Simulation summary

GeSb2Se4 (R-3m), under uniaxial strain of -2.25% in the [0001] direction by rVV10 -> volume 26.6 Å³/atom
ScAgSSe (Cm), -3% biaxial strain in the (010) plane by DFT-r2SCAN -> lattice constant a 6.484 Å, lattice constant b 3.890 Å, lattice constant c 6.397 Å, density 5.457 g/cm³, mean distance to the nearest neighbour 2.601 Å, shortest distance from Ag to its first shell of neighbours 2.628 Å
Nb (Im-3m) by DFT-r2SCAN -> lattice constant a 3.302 Å, density 8.574 g/cm³, mean distance to the nearest neighbour 2.859 Å, shortest distance from Nb to another atom 2.859 Å [experiment: a = 3.301 Å (bcc, 298 K), density = 8.55 g/cm³ (cubic)]
Cu2CdSiS3Se (Cm) by r2SCAN+rVV10 -> electron effective mass 0.19 m_e
B1 InP, -1% biaxial strain parallel to (110) by CHGNet 0.3.0 (machine-learned potential) -> volume 21.1 Å³/atom [experiment: unstrained InP (F-43m): volume = 25.03 Å³/atom (diffraction)]
CsI3 (R-3m) by DFT-HSE06 -> formation energy -0.97 eV/atom [experiment: CsI3 (orthorhombic, Pnma): formation enthalpy = -361 kJ/mol, or -0.935 eV/atom]
Cu2ZnI4 (I-42m) by DFT-HSE06 -> volume 32.5 Å³/atom
CaHfP (P4/nmm) by DFT-r2SCAN -> density 6.394 g/cm³, mean distance to the nearest neighbour 2.871 Å, lattice constant a 4.089 Å, lattice constant c 7.753 Å, mean distance from the Hf site to its 8 nearest neighbours 2.849 Å
Pd10ZnHg (C2/m) by optB86b-vdW -> density of states within about 0.4 eV of the Fermi level 1.197 states/eV per atom
InGa5ScP7 (R3m) by revPBE0+SOC -> volume 22.2 Å³/atom
Al2AsSb (R-3m) by DFT-PBEsol -> elastic Debye temperature 322.3 K
CsKNa2Se2 (P4mm) by DFT-PBEsol -> mean electronic relative permittivity 4.127, long-wavelength refractive index (mean over directions) 2.031, birefringence (extraordinary less ordinary index) -0.007
H2CdO2 (Cm), +2% biaxial strain in the (001) plane by DFT-r2SCAN -> energy relative to the unstrained cell 1.470 meV/atom, mean in-plane stress, positive in tension 1.135 GPa
Ba2HfZrAu4Ga4 (Imm2) by DFT-PBEsol -> bulk modulus 81 GPa
ZrSn2S3Se3 (P3m1) by optB88-vdW -> formation energy -0.80 eV/atom
NaAlSbH (R3m) by DFT-r2SCAN -> density 3.042 g/cm³, mean distance to the nearest neighbour 2.145 Å, lattice constant a 4.285 Å, lattice constant c 17.79 Å, mean distance from the Na site to its 3 nearest neighbours 2.633 Å
WCo3Al2 (P4/mmm), +1.5% biaxial strain in the (001) plane, other dimensions held by PET-OMat-S (machine-learned potential) -> lowest optical phonon at the zone centre (negative if imaginary) 117.5 cm⁻¹
Ge2TeSe6 (C2/m), keeping the Sn2TeSe6 lattice by r2SCAN+rVV10 -> density of states within about 0.2 eV of the Fermi level 0.099 states/eV per atom
PtAg5 (P-6m2) by WC -> calculated band gap 0.00 eV
Na2InYI6 (R3), keeping the Na2InBiI6 lattice by DFT-HSE06 -> lowest optical phonon at the zone centre (negative if imaginary) 30.64 cm⁻¹
LaYCN2O2 (P3m1) by HISS+SOC -> lowest optical phonon at the zone centre (negative if imaginary) 110.3 cm⁻¹
Sn3Si5 (P-43m) by PET-OMat-S (machine-learned potential) -> volume 25.8 Å³/atom
InGeGaTe3 (P3m1) by SevenNet-0 (machine-learned potential) -> formation energy -0.21 eV/atom
RbTlSiSe3 (P1) by DFT-r2SCAN -> electron effective mass 0.68 m_e
BeCu2Cl4 (I-42m) by DFT-PBEsol (remark: without LO-TO splitting) -> highest zone-center phonon 538 cm-1
Pd3Au (I4/mmm), -1.5% biaxial strain parallel to (100) by PET-OMat-S (machine-learned potential) (remark: without LO-TO splitting) -> highest zone-center phonon 196 cm-1
Lu2Pd2PBiO2 (P4mm) by DFT-HSE06 -> calculated band gap 0.00 eV
6H-SiC (P6_3mc), +0.8% biaxial strain parallel to (0001) by MGGAC -> calculated smallest direct gap 3.896 eV [experiment: unstrained SiC (3C, F-43m): smallest direct gap = 6.0 eV (298 K)]
TiCu3 (Pm-3m) by DFT-r2SCAN -> lowest optical phonon at the zone centre (negative if imaginary) 140.7 cm⁻¹
Si (Ia-3), -2% biaxial strain in the (001) plane by DFT-PBEsol (remark: metallic, and in good metals electrons carry most of the heat; the lattice part leaves out scattering by electrons, so may be too high) -> lowest optical phonon at the zone centre (negative if imaginary) 141.0 cm⁻¹, mean lattice thermal conductivity at 300 K 7.589 W/(m K), mean lattice thermal conductivity at 300 K with a single isotope of each element 7.649 W/(m K) [experiment: unstrained Si (Ia-3): thermal conductivity = 20 W/(m K) (polycrystal, 300 K, measured total)]
SnGe3 (R-3m), +1% uniaxial strain along [11-20] by SevenNet-l3i5 (machine-learned potential) -> lowest optical phonon at the zone centre (negative if imaginary) 33.67 cm⁻¹
Fe2RuZn3 (P4/mmm), on the lattice of Fe2RuAl3 by DFT-PBEsol -> density of states within about 0.2 eV of the Fermi level 0.886 states/eV per atom, spin polarisation near the Fermi level -52.62 %, largest spin moment on one atom 2.235 μB